{"formula": "MgPbS2", "sg": "R3m, no. 160", "case": "at p = 6 GPa", "xc": "DFT-PBE", "calculated band gap [eV]": 0.73}
{"formula": "TiMgO3", "sg": "P4mm, no. 99", "xc": "DFT-PBEsol", "volume [Å³ per atom]": 12.2, "expt.": "TiMgO3 (R-3): volume = 10.26 Å³/atom (diffraction)"}
{"formula": "AsTaO4", "sg": "Cmmm", "case": "started as P-1", "xc": "DFT-PBE", "formation energy [eV per atom]": -1.96}
{"formula": "Ti2BaSb2S", "sg": "P4/mmm, no. 123", "xc": "PET-OMat-S (machine-learned potential)", "lowest optical phonon at the zone centre (negative if imaginary) [cm⁻¹]": 67.68}
{"formula": "half-Heusler HfPtGe", "sg": "F-43m", "xc": "AM05", "calculated smallest direct gap [eV]": 1.419}
{"formula": "wurtzite HgTe", "sg": "P63mc", "case": "-1.5% biaxial strain in the (11-20) plane", "xc": "PET-MAD-S 1.6+D3(BJ) (machine-learned potential)", "volume [Å³ per atom]": 34.5, "expt.": "unstrained HgTe (F-43m): volume = 33.50 Å³/atom (diffraction)"}
{"formula": "cubic TiBaO3", "sg": "Pm-3m, no. 221", "case": "sheared by +3.6% between the [001] and [110] axes", "xc": "DFT-PBEsol", "energy relative to the unstrained cell [meV/atom]": 6.318, "shear stress [GPa]": 4.540}
{"formula": "tetragonal PbTiO3", "sg": "P4mm", "xc": "DFT-PBE", "lowest optical phonon at the zone centre (negative if imaginary) [cm⁻¹]": 94.90, "mean electronic relative permittivity": 6.149, "long-wavelength refractive index (mean over directions)": 2.480, "expt.": "electronic permittivity = 7 (300 K), refractive index = 2.75 (tetragonal, at 589 nm)"}
{"formula": "Al2GaInO6", "sg": "Cm, no. 8", "xc": "DFT-PBEsol", "remark": "without LO-TO splitting", "highest zone-center phonon [cm⁻¹]": 791}
{"formula": "Se", "sg": "P3_121, no. 152", "case": "at p = 1.5 GPa", "xc": "DFT-HSE06", "calculated band gap [eV]": 0.87, "expt.": "Se (phase not stated) at ambient pressure: band gap = 1.86 eV (single crystal, indirect)"}
{"formula": "Al4Ba", "sg": "I4/mmm, no. 139", "case": "at p = 4 GPa", "xc": "DFT-PBEsol", "calculated band gap [eV]": 0.00}
{"formula": "InCdScC2", "sg": "P-4m2, no. 115", "xc": "DFT-PBE", "formation energy [eV per atom]": 0.75}
{"formula": "MoSTe", "case": "sheet", "xc": "DFT-PBEsol", "remark": "doubtful", "ionization energy [eV]": 4.53}
{"formula": "GaIn2", "sg": "P-62m, no. 189", "xc": "DFT-r2SCAN", "volume [Å³ per atom]": 23.8}
{"formula": "bcc Fe", "sg": "Im-3m", "xc": "DFT-PBEsol", "elastic constant C12 [GPa]": 169.6, "elastic constant C44 [GPa]": 131.7, "largest spin moment on one atom [μB]": 2.124, "Poisson's ratio (Hill average)": 0.294, "longitudinal speed of sound in a polycrystal [km/s]": 6.513, "transverse speed of sound in a polycrystal [km/s]": 3.518, "expt.": "C12 = 135 GPa (single crystal, 293 K), C44 = 116 GPa (bcc, 250 K), ordered moment = 2.175 μB (α, for Fe, 300 K, spin moment), Poisson's ratio = 0.293 (293 K), longitudinal speed of sound = 5.85 km/s (polycrystal, 293 K), transverse speed of sound = 3230 m/s (from measured elastic properties)"}
{"formula": "In6SbAs5", "sg": "P3m1, no. 156", "case": "under uniaxial strain of -3% in the [0001] direction", "xc": "r2SCANh", "remark": "doubtful: the run may have ended in a false, metastable or unconverged electronic or spin state", "calculated smallest direct gap [eV]": 0.169}
{"formula": "CdAg2", "sg": "Immm, no. 71", "case": "(001)-plane biaxial strain: +2.4%", "xc": "DFT-PBE", "remark": "doubtful", "energy relative to the unstrained cell [meV/atom]": 6.833}
{"formula": "WMo2TiTe8", "sg": "Pmm2, no. 25", "case": "(010) biaxial strain, ε∥ = +3%, ε⊥ = 0", "xc": "rev-vdW-DF2", "mean distance to the nearest neighbour [Å]": 2.762, "shortest distance from W to its first shell of neighbours [Å]": 2.760, "longest distance from W to its first shell of neighbours [Å]": 2.760}
{"formula": "MgTiN2", "sg": "P3m1", "case": "at 12 GPa", "xc": "DFT-PBEsol", "remark": "doubtful", "electron effective mass [electron masses]": 0.75}
{"formula": "V2Mo2S5Se3", "sg": "P3m1", "xc": "PBE+D3(BJ)", "calculated band gap [eV]": 0.00}
{"formula": "WSO6", "case": "sheet", "xc": "PBE+U", "remark": "doubtful", "density of states within about 0.2 eV of the Fermi level [states/eV per atom]": 0.128}
{"formula": "ZnSr2P2", "sg": "Ibam, no. 72", "xc": "PET-OMat-S (machine-learned potential)", "remark": "without LO-TO splitting", "highest zone-center phonon [cm⁻¹]": 279}
{"formula": "LiInO2", "sg": "P-6m2", "xc": "MACE-MPA-0 (machine-learned potential)", "formation energy [eV per atom]": -1.80}
{"formula": "GdYO2", "sg": "R3m", "case": "+1% biaxial strain in the (0001) plane", "xc": "DFT-PBE", "remark": "doubtful", "density of states within about 0.2 eV of the Fermi level [states/eV per atom]": 0.783, "spin polarisation near the Fermi level [%]": 6.98}